Calculated properties

Task: estimate the r²SCAN+D3(BJ) result for F substituting for O (2-fold site) in MgMoO4 (C2/c) (1 in 24).
Answer: total magnetization of the cell 1 Bohr magnetons and highest spin magnetic moment among all atomic sites 0.494 Bohr magnetons

Task: estimate the SevenNet-l3i5 (machine-learned potential) result for a neutral Ag vacancy (site 3 of 3) in Ca2Ag4ZnAl3 (P-4m2) (30-atom host supercell, chemical potentials taken from the elemental phases).
Answer: E_form 0.86 eV

In the lab, Ba2BiNbO6 (double perovskite, R-3) shows a band gap of 2.8 eV (film, 300 K, UV-vis-NIR absorption).
Task: estimate the optB88-vdW result for Ba2BiNbO6 (C2/c).
Answer: calculated maximum bandgap in the neighbourhood of the Fermi energy 2.208 eV and calculated HOMO-LUMO gap 2.208 eV

Task: estimate the PBEsol result for Cu4PtAg4 (I4/mmm).
Answer: mean atomic volume 14.2 Å³/atom